Formula  Symmetry  System  Functional  Remark  Result  lab value
BaSrSbI  R3m  -  HISS  without LO-TO splitting  highest-frequency Γ mode without LO–TO splitting 127 cm^-1  -
Y₂SiMoO₈  I4̄  -  r²SCAN  without LO-TO splitting  highest-frequency Γ mode without LO–TO splitting 896 cm^-1  -
NbTaAl  Imma  on the lattice of NbWAl  HSEsol  -  theoretical bandgap energy 0.00 eV  -
RbSrCO3F  P-6m2  -  MS2  -  ΔEf -2.43 eV/atom  -
K2TlGaSe6  Cm  -  MS1  -  volume per atom 30.7 A^3/atom  -
α-PbF₂  -  -  r²SCAN  -  Voigt–Reuss–Hill shear modulus 17.34 GPa; E_VRH 47.03 GPa; energy relative to the fluorite phase 2.120 meV atom⁻¹; Poisson's ratio (Voigt–Reuss–Hill average) 0.356; polycrystalline longitudinal elastic wave velocity vl 3.014 km s⁻¹  PbF2 (fluorite, Fm-3m): Poisson's ratio = 0.333 (single crystal, 300 K, Hill average of single-crystal constants, ultrasonic pulse), longitudinal speed of sound = 3.43 km/s (polycrystal); PbF2 (phase not stated): shear modulus = 22.4 GPa; PbF2 (β, Fm-3m): Young's modulus = 60.6 GPa
ScAgCuSi  F4̄3m  -  HSE06  -  N(E) within ~0.2 eV of EF 0.249 states/eV per atom; Fermi-surface average of vF 8.936 10⁵ m/s  -
InGa₃As₂P₂  Amm2  -  PBEsol  -  volume per atom 22.7 A^3/atom  -
MgBe₂Zn₂Se₅  R3m  -  r²SCAN  -  theoretical minimum vertical band gap 2.594 eV  -
CsRbSbF₅  Amm2  +0.8% biaxial strain in the (100) plane  PET-MAD-S 1.6+D3(BJ) (machine-learned potential)  -  volume per atom 19.8 A^3/atom  -
SiC  I212121  -0.5% biaxial strain in the (001) plane  Tersoff (force field)  doubtful: it relaxed to a cell whose proportions differ from the given one's by over 8%  volume per atom 11.1 A^3/atom  unstrained SiC (R3m): volume = 10.33 Å³/atom (diffraction)
NaLi₃B₂F₁₀  C2/m  -0.5% biaxial strain in the (001) plane  HSE06  -  theoretical bandgap energy 9.62 eV  -
ZrNbCB  P4/mmm  -  PBEsol  -  calculated density 6.964 g/cc; average nearest-neighbour interatomic distance 2.300 Å; lattice parameter a 3.276 Å; lattice parameter c 4.599 Å; mean bond length between the B site and its 6 nearest neighbours 2.311 Å  -
Cs₃K₂AgSb₂  R3̄m  -4.5% biaxial strain in the (0001) plane, other dimensions held  HSE06  -  average nearest-neighbour interatomic distance 3.276 Å; smallest first-neighbour distance of potassium 3.561 Å; distance from potassium to the furthest atom in its first coordination sphere 3.766 Å  -
MgAu2SiSe4  I-42m  -  r²SCAN  doubtful: the gap is so narrow that the bands may be inverted  directionally averaged hole effective mass (harmonic mean) 0.130 m_e  -
Pt₃Au  P6̄m2  -  HSE06  -  N(E) within ~0.2 eV of EF 0.820 states/eV per atom; Fermi-surface average of vF 5.462 10⁵ m/s  -
W₄Cu  I4/m  -  PBEsol  without LO-TO splitting  highest-frequency Γ mode without LO–TO splitting 204 cm^-1  -
Rh2O3(II)-type Ga₂O₃  -  -1% biaxial strain in the (100) plane  DD-r²SCANH  -  theoretical bandgap energy 5.50 eV  unstrained Ga2O3 (beta, monoclinic, C2/m): band gap = 4.6 eV (powder, 300 K, diffuse reflectance)
CaSnF₆  P312  -  PET-OMat-S (machine-learned potential)  -  volume per atom 16.2 A^3/atom  -
CrGa2Te4  P-3m1  -  HSE06  -  theoretical bandgap energy 0.00 eV  -
ZnCd₅S₄Se₂  Cm  -  evGW0@PBEsol  -  theoretical bandgap energy 1.83 eV  -
Mg₂Pb₃S₅  R3̄m  -2% uniaxial strain along [1-100]  PBEsol  without LO-TO splitting  highest-frequency Γ mode without LO–TO splitting 322 cm^-1  -
Cd₂Hg₃Zn₃Se₈  P3m1  -  r²SCAN  doubtful: the gap is so narrow that the bands may be inverted  me* 0.04 m_e  -
HfZr₃Pd₆Ag₂  I4mm  -  PBEsol  -  incompressibility 163 GPa  -